Calculated properties

crystal	symmetry	case	theory	remark	result	lab value
hexagonal dilithium peroxide	P6_3/mmc, #194	(10-10) biaxial strain, ε = +1.6%	hybrid DFT (HSE06)	-	theoretical smallest direct gap 4.106 eV	unstrained LiO (P63/mmc): optical gap 3.0 eV (powder, 295 K, UV/Vis diffuse reflectance)
rhombohedral Al3 Ni1 Ta2	R-3m, #166	-	EAM (force field)	doubtful: it relaxed to a cell whose proportions differ from the given one's by over 8%	mean atomic volume 16.0 Å³/atom	-
tetragonal Br4 I2 K2 Te1	I4/m, #87	(001) biaxial strain, ε = +3%	DFT (r2SCAN)	-	lowest optical phonon frequency at Γ (imaginary shown as negative) 12.85 cm^-1; direction-averaged optical dielectric constant 3.949; zero-frequency electronic refractive index (directional average) 1.987; birefringence Δn (n_e − n_o) 0.178	-
trigonal Sc3 Se1 Te2	P-3m1, #164	-	PET-OMat-S (machine-learned potential)	-	lowest optical phonon frequency at Γ (imaginary shown as negative) 89.52 cm^-1	-
orthorhombic As1 Bi3 Ga3 In1	Amm2, #38	(001) biaxial strain, ε = +1%	DFT (PBEsol)	-	mean atomic volume 31.0 Å³/atom	-
rhombohedral Al4 Co1 Rh2	R-3m, #166	-	MACE-MPA-0 (machine-learned potential)	-	Hill-averaged shear modulus G_H 77.74 GPa; Hill Young's modulus E_H 199.7 GPa; elastic stiffness constant C11 272.2 GPa; elastic stiffness constant C12 105.9 GPa; elastic stiffness constant C13 89.62 GPa; elastic stiffness constant C33 273.1 GPa	-
orthorhombic Al3 Cu1 Ga2 O8	Imm2, #44	-	DFT (r2SCAN)	-	mass density 5.067 g/cm^3; average nearest-neighbor distance 1.874 Å; length of lattice vector a 5.692 Å; unit cell dimension b 5.827 Å; lattice parameter c 8.140 Å; mean interatomic distance between gallium and its 4 nearest neighbouring atoms 1.959 Å	-
rhombohedral F6 Pd1 Ru1	R-3, #148	-	DFT (PBEsol)	-	lowest optical phonon frequency at Γ (imaginary shown as negative) 131.9 cm^-1	-
tetragonal ordered NaCl0.5I0.5	I-42d, #122	-	r2SCAN+D3(BJ)	-	m_e* 0.40 m₀	-
Cd4BeTe5	R3m	-	HISS+SOC	-	theoretical smallest direct gap 1.749 eV	-
BaCa4Bi2O2	Pmm2	-	hybrid DFT (HSE06)	-	mean atomic volume 26.4 Å³/atom	-
monoclinic Au3 F5 H1 Li3	Cm, #8	-	hybrid DFT (HSE06)	-	ΔH_f -1.66 eV/atom	-
tetragonal Ag1 Sn2	I4/mcm, #140	using the AgIn2 cell parameters	hybrid DFT (HSE06)	-	DOS within ~0.2 eV of E_F 0.375 states/eV per atom	-
fct iron platinum	-	-	vdW-DF-cx	-	lowest optical phonon frequency at Γ (imaginary shown as negative) 163.3 cm^-1	-
monoclinic Ge2 N1 P3	P2_1, #4	-	DFT-LDA	-	DOS within ~0.4 eV of E_F 0.169 states/eV per atom	-
MnFePdGa	F-43m	-	PBEsol+DMFT	-	largest screened d-shell local moment in the paramagnetic phase 3.476 μ_B; maximum instantaneous local moment of a d shell 3.651 μ_B	-
h-BN	P63/mmc	+1% uniaxial strain along [11-20]	r2SCAN+rVV10	-	E_strain 2.303 meV per atom; uniaxial tensile stress (negative in compression) 8.710 GPa	-
triclinic As1 Bi2 In1 O16 Ta4	P1, #1	-	DFT (r2SCAN)	doubtful	harmonic mean of the directional hole effective masses 3.501 m₀	-
trigonal Al3 As4 In3 Sb2	P3m1, #156	-	hybrid DFT (HSE06)	-	theoretical smallest direct gap 0.831 eV	-
MoWPt8	P4/m	-	DFT (PBEsol)	-	bulk modulus 303 GPa	-
hexagonal niobium monoselenide (NbSe)	P-6m2, #187	using the NbS cell parameters	MACE-MPA-0 (machine-learned potential)	-	lowest optical phonon frequency at Γ (imaginary shown as negative) 290.8 cm^-1	-
orthorhombic Ge2 Mn1 Ru1 Y1	F222, #22	-	DFT (PBEsol)	-	DOS within ~0.4 eV of E_F 0.462 states/eV per atom; DOS spin polarization near E_F -5.49 %; maximum spin magnetic moment on a single atom 2.697 μ_B	-
tetragonal Cd1 Sn1 Te4 Tl2	I-42m, #121	-	hybrid DFT (HSE06)	doubtful: it includes the strain energy of another functional's geometry	ΔH_f -0.27 eV/atom	-
rhombohedral barium orthovanadate (Ba3V2O8)	R-3m, #166	-1.5% [1-100] uniaxial strain	DFT (PBEsol)	-	lowest optical phonon frequency at Γ (imaginary shown as negative) 31.15 cm^-1; direction-averaged optical dielectric constant 4.045; zero-frequency electronic refractive index (directional average) 2.011	-
Zr2CoAl8	P4/mmm	-	HISS+SOC	-	theoretical VBM–CBM gap 0.00 eV	-
Ga3AlNSbAs2	Pm	-	DFT (r2SCAN)	-	DOS within ~0.4 eV of E_F 0.087 states/eV per atom; highest Gamma-point phonon wavenumber of the calculated cell 527.7 cm^-1; mixing energy relative to Ga3AlNAs3 and Ga3AlNSb3 in the Pm structure 25.43 meV per atom	-
cubic Hf4 N1	Pm-3m, #221	-1.5% [001] uniaxial strain	DFT (r2SCAN)	without LO-TO splitting	top zone-centre optical mode 513 cm^-1	-
orthorhombic disilver sulfide (Ag2S)	P2_12_12_1, #19	-	SOGGA	-	mean atomic volume 17.1 Å³/atom	Ag2S (P21/c): volume 17.97 Å³/atom (diffraction)
monoclinic Ac1 La1 S2 Se2 Tl2	P2/m, #10	-	MACE-MPA-0 (machine-learned potential)	-	Hill-averaged shear modulus G_H 17.92 GPa; Hill Young's modulus E_H 45.97 GPa; highest Gamma-point phonon wavenumber of the calculated cell 214.9 cm^-1; mixing energy relative to AcLaTl2Se4 and AcLaTl2S4 in the P2/m structure 4.190 meV per atom; Hill-averaged Poisson ratio 0.283; polycrystalline P-wave velocity 3.047 km s⁻¹	-
Au2InGaS4	I-4	on the lattice of Ag2InGaS4	DFT (PBEsol)	-	lowest optical phonon frequency at Γ (imaginary shown as negative) -27.68 cm^-1	-
tetragonal Ag1 Cu3 Pt2	P4/mmm, #123	-	DFT (r2SCAN)	-	ρλ along the c-axis 10.61 10⁻¹⁶ Ω m²	-
orthorhombic Al1 Cu1 Ni1	Imm2, #44	-	DFT (r2SCAN)	-	total EPC strength λ 0.383; electron MFP at room temperature 12.00 nm	-